crystal; symmetry; observed; theory; average volume per atom [Å³ per atom]
half-Heusler ZrRhSb; -; -; r2SCAN+rVV10; 20.6
KCaAs; P4/nmm, #129; -; r2SCAN meta-GGA; 33.3
KTaF6; Fm-3m; -; GGA-PBEsol; 23.6
marcasite-type osmium diphosphide; Pnnm, #58; volume = 14.45 Å³/atom (120 K, diffraction); r2SCAN meta-GGA; 14.8
antifluorite lithium telluride; -; volume = 22.93 Å³/atom (diffraction); r2SCAN meta-GGA; 23.1
La₃SnN; Pm-3m, #221; -; r2SCAN meta-GGA; 26.7
KLuSe₂; R-3m, #166; -; r2SCAN+rVV10; 27.5
ZnZrF6; Fm-3m; -; r2SCAN meta-GGA; 16.3
antiperovskite Ce₃SnN; -; -; r2SCAN meta-GGA; 24.5
Ca₂SbH₂; I4/mmm, #139; -; r2SCAN meta-GGA; 18.9
ThRhSb; F-43m, #216; -; HSE06+D3; 23.7
fluorite-type NbH2; Fm-3m; volume = 7.92 Å³/atom (diffraction); r2SCAN meta-GGA; 7.8